Formula	Symmetry	Case	Method	Remark	Result	experiment
Li2NiZrO4	C2/m	-	MACE-MPA-0 (machine-learned potential)	without LO-TO splitting	highest-frequency Γ mode without LO–TO splitting 551 1/cm	-
Bi2InSbTe6	-	isolated sheet, in-plane εxx = εyy = +1%	HSE03	doubtful	electron affinity (EA) 4.85 eV	-
WIr3O8	No. 12	-1.5% biaxial strain parallel to (100)	DFT (PBEsol)	-	mean density of states in a window of roughly ±0.4 eV centred on EF 0.410 states/eV per atom	-
Al4ZrC4	No. 164	P = 12 GPa	DFT (PBE)	-	mean density of states in a window of roughly ±0.4 eV centred on EF 0.120 states/eV per atom	-
ordered In0.75Ga0.25Se0.5S0.5	No. 156	-	GLLB-SC	-	theoretical electronic band gap 1.29 eV	-
Y3GeN3O2	Fmm2	+0.75% biaxial strain in the (001) plane	DFT (PBEsol)	doubtful	electron effective mass 0.66 mₑ	-
beta′-MgAg	-	P = 4 GPa	SCAN	-	mean density of states in a window of roughly ±0.2 eV centred on EF 0.259 states/eV per atom; mean Fermi speed 13.60 10⁵ m/s	-
ZrSSe	P3m1	-	DFT (LDA)	-	volume per atom 22.2 Å³/atom	-
PbHgS2	R-3m	at 8 GPa	PET-OMAD-S (machine-learned potential)	-	volume per atom 20.6 Å³/atom	-
Al2AsSb	P-4m2	+2% biaxial strain in the (001) plane, other dimensions held	DFT (PBE)	-	lowest ω_opt(Γ) (< 0 if imaginary) 83.07 1/cm	-
NbS2Cl2	No. 12	uniaxial strain ε = -3.6% along [001]	GW (G₀W₀@PBEsol)	-	theoretical electronic band gap 2.28 eV	unstrained NbS2Cl2 (C2/m): band gap = 1.89 eV (single crystal, 298 K, indirect, optical absorption)
NbAlN	P31m	-	DFT (PBE)	-	mean density of states in a window of roughly ±0.2 eV centred on EF 0.506 states/eV per atom	-
ZrTi2PdSi4	No. 47	-	DFT (PBE)	doubtful: it includes the strain energy of another functional's geometry	ΔHf -0.45 eV atom⁻¹	-
BaAgFeAs2	No. 22	-	DFT (r2SCAN)	-	mean density of states in a window of roughly ±0.4 eV centred on EF 0.276 states/eV per atom; max. atomic spin moment ms 3.244 μB	-
FeCoPtNi	Pmmm	+1.2% biaxial strain in the (010) plane	DFT (LDA)	-	magnetization M 1.36 μ_B/atom	unstrained Fe0.25Co0.25Ni0.25Pt0.25 (alloy, Fm-3m): saturation moment per atom = 1.456 μB (50 K, isothermal magnetization curve)
In4GaNAs4	No. 119	-	DFT (PBE)	-	volume per atom 25.5 Å³/atom	-